DFT results

| compound | symmetry | system | measured | functional | remark | result |
|---|---|---|---|---|---|---|
| MoPtSe₄ | P6̄m2 | - | - | rVV10 | - | lowest optical phonon frequency at Γ (imaginary shown as negative) 19.43 1/cm |
| InGaTe₂ | P4/mmm | at 6 gigapascals | - | PBEsol | - | electronic DOS in a window of about ±0.2 eV centered on the Fermi energy 0.411 states/eV per atom; ħω_p (directional average) 6.650 eV; ħω_p,ab 6.564 eV; c-axis Drude plasma frequency 6.820 eV; direction-averaged ρλ 12.03 10⁻¹⁶ Ω m²; ab-plane ρ × λ 12.21 10⁻¹⁶ Ω m² |
| ScSI | R-3m | - | - | optB86b-vdW | - | hole eff. mass (directional harmonic avg.) 0.699 mₑ |
| K2Lu4TaNbO12 | Cm | - | - | HSE06 | - | frequency of the highest optical mode at Γ in the computed cell 827.0 1/cm; excess enthalpy over a mechanical mixture of C2/m KLu₂NbO₆ and C2/m KLu₂TaO₆ 0.016 meV/atom |
| NbFe₂Ni | P4/mmm | at 2.5 gigapascals | - | PBEsol+DMFT | - | maximum long-time d-shell magnetic moment in the paramagnetic phase 0.910 μB; maximum equal-time d-shell moment 1.966 μB; m*/m_band 2.168 |
| Al₅N₂As₃ | I4̄m2 | - | - | PET-OMat-S (machine-learned potential) | - | K_0 100 GPa |
| Ca3AuN | Pm-3m | -2.4% uniaxial strain along [001] | unstrained Ca3AuN (Pm-3m): volume 22.42 Å³/atom (diffraction) | optB88-vdW | - | volume 21.7 Å^3/atom |
| BaLaRu2Ge2 | P4mm | - | - | HSE06 | - | volume 25.1 Å^3/atom |
| Rb2PdF5 | P4/mmm | at 5 GPa | - | HSE12s | without LO-TO splitting | highest Γ-point phonon frequency 582 1/cm |
| Pd₈TeS | P4̄ | - | - | PBEsol | - | electronic DOS in a window of about ±0.2 eV centered on the Fermi energy 0.465 states/eV per atom |
| calcium titanate | R3c | - | CaTiO3 (orthorhombic, Pnma): band gap 3.6 eV | r2SCAN+D3(BJ) | - | calculated energy gap 3.18 eV |
| PtAu₄ | I4/m | +1.5% (100) biaxial strain | - | r²SCAN | - | volume 17.1 Å^3/atom |
| Zn₂Ga | P3̄m1 | - | - | PBEsol | doubtful: the k-mesh, or the interpolation on it, may be too coarse | electronic DOS in a window of about ±0.2 eV centered on the Fermi energy 0.256 states/eV per atom |
| In₃SbAs₂ | I4̄m2 | - | - | r²SCAN | - | formation energy per atom -0.32 eV atom⁻¹ |
| YIn2Te2S2 | Cm | on the lattice of ScIn2Te2S2 | - | HISS | - | calculated energy gap 0.00 eV |
| CdZnSeTe | P3m1 | (0001) plane strained biaxially by -4.5%, remaining dimensions unchanged | - | HSE06 | - | average nearest-neighbor distance ⟨d_NN⟩ 2.534 Å; min. Se–1NN distance 2.418 Å; maximum first-shell bond length around selenium 2.587 Å |